Simulation summary

Crystal	Symmetry	System	Functional	Remark	Result	observed
Ru2ReSi	Fm-3m	-	PET-OMat-S (machine-learned potential)	-	formation enthalpy 0.17 eV per atom	-
VNb2TaO10	Amm2	-	DFT (PBEsol)	doubtful	CBM effective mass 1.07 mₑ	-
CuAu-ordered Ga2PAs	P-4m2	ε_biax = +2% in the (100) plane	GFN1-xTB (tight binding)	-	average volume per atom 23.8 Å³/atom	-
cupric chloride	Pnnm	ε_biax = -1% in the (010) plane	DFT-LDA	doubtful	average volume per atom 19.4 Å³/atom	unstrained CuCl2 (C2/m): volume 21.92 Å³/atom (diffraction)
ReTi2WS8	P3m1	-	rev-vdW-DF2	-	largest single-site spin moment (m_max) 0.454 Bohr magnetons	-
Ga3P2Bi	I-4m2	-	DFT (PBE)	-	lattice constant a 4.101 angstrom; c 17.52 angstrom; mass per unit volume 5.410 g/cm3; nearest-neighbor distance averaged over all atoms 2.480 angstrom	-
Sn2SrAs2	R-3m	-	DFT (r2SCAN)	-	mass per unit volume 5.621 g/cm3; nearest-neighbor distance averaged over all atoms 2.872 angstrom; lattice constant a 4.243 angstrom; c 26.99 angstrom; mean distance d_avg of the 6 nearest atoms from the Sr site 3.154 angstrom	a = 4.204, c = 26.728 Å (quoted from the structure determination of Asbrand et al.)
α-Zn3P2	P42/nmc	-0.8% biaxial strain in the (001) plane	PET-OMAD-S (machine-learned potential)	-	strain energy per atom 0.761 meV per atom; average in-plane normal stress (+ tensile, − compressive) -0.860 GPa	-
AuIn	Cm	-	DFT (PBEsol)	-	average volume per atom 20.7 Å³/atom	-
BiCuO2	Pnma	-	MACE-MPA-0 (machine-learned potential)	-	formation enthalpy -0.85 eV per atom	-
In3Pd5	Pbam	biaxially strained by +1% in the (010) plane, cell otherwise fixed	DFT (PBE)	-	nearest-neighbor distance averaged over all atoms 2.780 angstrom; min. Pd–1NN distance 2.737 angstrom; longest Pd–neighbour distance in the first coordination sphere 3.405 angstrom	-
hexagonal graphite (carbon)	-	ε_biax = +2% in the (0001) plane	GFN1-xTB (tight binding)	doubtful: differences from other cells or methods may come from unequal k-meshes, smearings or other settings	lowest optical phonon frequency at Γ (imaginary shown as negative) -28.08 cm⁻¹	-
Sn2GeSiO8	C2/m	-	DFT (PBEsol)	doubtful: it includes the strain energy of another functional's geometry	formation enthalpy -1.91 eV per atom	-
orthorhombic chromium orthovanadate	Cmcm	biaxially strained by +2.4% in the (010) plane, cell otherwise fixed	DFT (PBEsol)	not the ground state; doubtful	CBM effective mass 0.99 mₑ	-
HgCdTe2	R3m	[1-100] axis strained by -1.5%, remaining dimensions unchanged	DFT-LDA	-	strain energy per atom 1.649 meV per atom; uniaxial stress σ (positive in tension) -1.059 GPa	-
V2Ti3C2N3	R3m	-	DFT-LDA	-	average volume per atom 8.9 Å³/atom	-